{"compound": "orthorhombic Mg5 Nb1 Rh6", "space_group": "Cmmm", "method": "r²SCAN", "shear modulus [GPa]": 72, "Young's modulus [GPa]": 185}
{"compound": "BiF4", "space_group": "I41/amd", "method": "r²SCAN", "shear modulus [GPa]": 22, "Young's modulus [GPa]": 59}
{"compound": "Sc2MgO", "space_group": "P63/mmc", "method": "r2SCAN+rVV10", "shear modulus [GPa]": 45, "Young's modulus [GPa]": 115}
{"compound": "tetragonal Bi1 Lu2 O2", "space_group": "I4/mmm", "method": "r²SCAN", "shear modulus [GPa]": 37, "Young's modulus [GPa]": 97}
{"compound": "rhombohedral Li7 Nb1 O6", "space_group": "R3", "method": "r²SCAN", "shear modulus [GPa]": 62, "Young's modulus [GPa]": 156}
{"compound": "monoclinic As1 Be1 Zr2", "space_group": "P2_1/m", "method": "r²SCAN", "shear modulus [GPa]": 95, "Young's modulus [GPa]": 233}
{"compound": "alpha′-digallium trisulfide", "space_group": "Cc", "method": "r2SCAN+rVV10", "shear modulus [GPa]": 28, "Young's modulus [GPa]": 70}
{"compound": "CuSn2", "space_group": "Fm-3m", "method": "r²SCAN", "shear modulus [GPa]": 13, "Young's modulus [GPa]": 36}
{"compound": "tetragonal Ca1 Ge1 N2", "space_group": "I-42d", "method": "r²SCAN", "shear modulus [GPa]": 55, "Young's modulus [GPa]": 144}
{"compound": "orthorhombic B4 Hf1 Nb1", "space_group": "Immm", "method": "r²SCAN", "shear modulus [GPa]": 229, "Young's modulus [GPa]": 539, "expt.": "Nb0.5Hf0.5B2 (alloy, P6/mmm): Young's modulus 586 GPa (97.4% dense, micro-indentation at 3 N)"}
{"compound": "rhombohedral Nd5 Se4", "space_group": "R-3m", "method": "r²SCAN", "shear modulus [GPa]": 23, "Young's modulus [GPa]": 63}
{"compound": "cubic Bi1 Ni6 Pr12", "space_group": "Im-3", "method": "r2SCAN+rVV10", "shear modulus [GPa]": 13, "Young's modulus [GPa]": 37}
{"compound": "tetragonal Hg1 Te2 Zn1", "space_group": "I-42d", "method": "r2SCAN+rVV10", "shear modulus [GPa]": 19, "Young's modulus [GPa]": 49}
{"compound": "rhombohedral In1 K1 O2", "space_group": "R-3m", "method": "r²SCAN", "shear modulus [GPa]": 55, "Young's modulus [GPa]": 139}
{"compound": "V8C7", "space_group": "P4332", "method": "r²SCAN", "shear modulus [GPa]": 190, "Young's modulus [GPa]": 460}
{"compound": "monoclinic Ca1 Cr1 La1 O6 V1", "space_group": "Pc", "method": "r²SCAN", "shear modulus [GPa]": 98, "Young's modulus [GPa]": 250}
{"compound": "monoclinic La2 N3 Zr2", "space_group": "C2/m", "method": "r²SCAN", "shear modulus [GPa]": 75, "Young's modulus [GPa]": 188}
{"compound": "orthorhombic Ca1 O4 Sr3", "space_group": "Cmmm", "method": "r²SCAN", "shear modulus [GPa]": 63, "Young's modulus [GPa]": 156}
{"compound": "monoclinic bismuth disulfide (BiS2)", "space_group": "C2/m", "method": "r2SCAN+rVV10", "shear modulus [GPa]": 21, "Young's modulus [GPa]": 52}
{"compound": "monoclinic N3 Na3 W1", "space_group": "Cc", "method": "r2SCAN+rVV10", "shear modulus [GPa]": 31, "Young's modulus [GPa]": 79}
{"compound": "triclinic barium zinc diphosphate (BaZnP2O7)", "space_group": "P-1", "method": "r2SCAN+rVV10", "shear modulus [GPa]": 34, "Young's modulus [GPa]": 87}
{"compound": "monoclinic Er2 Ga3 Pd1", "space_group": "Cm", "method": "GGA-PBEsol", "shear modulus [GPa]": 50, "Young's modulus [GPa]": 127}
{"compound": "orthorhombic Mo1 W1", "space_group": "Cmmm", "method": "r²SCAN", "shear modulus [GPa]": 144, "Young's modulus [GPa]": 372}
{"compound": "tetragonal Pd2 Si2 Th1", "space_group": "I4/mmm", "method": "r²SCAN", "shear modulus [GPa]": 68, "Young's modulus [GPa]": 179}